{"formula": "beta-MoMgO₄", "xc": "derived from HSE06, and from the study of self-trapping (r2SCAN, with the carrier's self-interaction removed), with any spin-orbit correction", "theoretical self-trapped electron level above the VBM (any SOC correction included in the gap) [eV]": 3.16}
{"formula": "Cd2Pb2Sb3", "sg": "C2/m", "xc": "r2SCAN+rVV10", "remark": "without spin-orbit coupling", "theoretical band gap Eg [eV]": 0.14}
{"formula": "RuCr₇Nd₈O₂₄", "sg": "P1̄", "case": "(023̄) facet", "xc": "r2SCAN+U", "E_surf [J/m²]": 1.58}
{"formula": "KBiW2O8", "sg": "C2/c", "case": "(010) surface", "xc": "DFT (r2SCAN)", "E_surf [J/m²]": 0.51}
{"formula": "CaFe2(PO4)2", "sg": "P21/c", "xc": "r2SCAN+U", "surface V_O formation energy [eV]": 4.53}
{"formula": "GaRh₅Mn₆", "sg": "Cmmm", "xc": "DFT (r2SCAN)", "bulk elastic modulus [GPa]": 159}
{"formula": "Zr36H", "sg": "P3m1", "case": "no spin", "xc": "DFT (r2SCAN)", "density [g/cm3]": 6.42, "cohesive energy of the solid [eV per atom]": 5.60, "D(EF) [per eV per atom]": 0.787}
{"formula": "BiSe₂", "sg": "R3̄m", "case": "(011̄5) facet", "xc": "r2SCAN+D4", "E_surf [J/m²]": 0.14}
{"formula": "OsPbO₃", "sg": "Fd3̄m", "case": "(111) facet", "xc": "r2SCAN+rVV10", "work function Φ [eV]": 3.67}
{"formula": "Zn₈Ni₄Y", "sg": "I4/mmm", "case": "(101) facet, treated as non-magnetic", "xc": "DFT (r2SCAN)", "E_surf [J/m²]": 1.56}
{"formula": "MgGd", "sg": "P4/mmm", "measured": "MgGd (Pm-3m): net moment = 2.5 μB/atom (roughly, the net moment of a canted state, at a low temperature, by magnetisation measurements)", "xc": "DFT (r2SCAN)", "maximum magnetic moment on an individual atom [μB]": 7.53, "volume magnetization μ0M [T]": 0.00, "magnitude of the spin polarisation P at the Fermi energy [%]": 0.00, "energetic preference for ferromagnetism over the lowest-lying alternative ordering [meV per magnetic atom]": -11}
{"formula": "TaLiSiO₅", "sg": "C2/c", "xc": "DFT (r2SCAN)", "ΔHf [eV per atom]": -2.98}
{"formula": "D03 WTa₃", "xc": "DFT (r2SCAN)", "volume [Å^3/atom]": 17.4}
{"formula": "GaZnNa₂F₇", "sg": "Imma", "xc": "DFT (r2SCAN)", "density [g/cm3]": 3.82, "signed distance to the hull of all other phases (positive above) [meV per atom]": 8, "cohesive energy of the solid [eV per atom]": 4.01}
{"formula": "Hf₈PdMg₁₅O₃₂", "sg": "P1", "xc": "DFT (r2SCAN)", "bulk elastic modulus [GPa]": 140}
{"formula": "Pb₂FeHf₆", "sg": "P6̄2m", "case": "(101̄0) facet", "xc": "DFT (r2SCAN)", "r2SCAN energy change on adsorption of H₂O without dissociation [eV]": -0.85}